Calculations on TiNb₅Co₄Ni₂ (Imm2) with GGA-PBEsol yield an average volume per atom of 13.5 Å³ per atom.
Calculations on Zr₃TiSi₄O₁₆ (C2) with r²SCAN yield an average volume per atom of 9.6 Å³ per atom.
Calculations on Al₂SiSe (I-42d) with GGA-PBEsol yield an average volume per atom of 23.3 Å³ per atom.
Calculations on Ba₃SrHf₂Se₈ (Pm) with GGA-PBEsol yield an average volume per atom of 31.4 Å³ per atom.
Calculations on Bi₂Sb₃GaTe₉ (Cm) with rev-vdW-DF2 yield an average volume per atom of 32.6 Å³ per atom.
Calculations on LaY2In3Se6 (C2/m) with GGA-PBEsol yield an average volume per atom of 28.2 Å³ per atom.
Calculations on TiAuAl (Cmcm) with GGA-PBEsol yield an average volume per atom of 15.9 Å³ per atom.
Calculations on Pt₂AuCu (P6₃/mmc) with PET-MAD-S 1.6 (machine-learned potential) yield an average volume per atom of 15.0 Å³ per atom.
With HSE, we obtain for Sr₂HgAsSb (Cmc2₁) an average volume per atom of 31.3 Å³ per atom.
With r²SCAN, we obtain for Y₄PtIn₃ (P4/mmm) an average volume per atom of 25.3 Å³ per atom.
Calculations on η-AuSn₄ (Ccce) with r²SCAN yield an average volume per atom of 25.5 Å³ per atom. In the lab, AuSn4 (Aea2) shows a volume of 24.84 Å³/atom (diffraction).
Calculations on Ag₃Al (P-6m2) with EAM (force field) yield an average volume per atom of 17.0 Å³ per atom.
With GGA-PBEsol, we obtain for FeCo₂Pd₂ (P-1) an average volume per atom of 12.4 Å³ per atom.
With SevenNet-0 (machine-learned potential), we obtain for Y₂RuNi (Fm-3m) an average volume per atom of 19.8 Å³ per atom.
With r2SCAN+D4, we obtain for Cu₅Al (P-62m) an average volume per atom of 11.7 Å³ per atom.
Calculations on Mg₂ZnS₂Se (Cmc2₁) with GGA-PBEsol yield an average volume per atom of 22.5 Å³ per atom.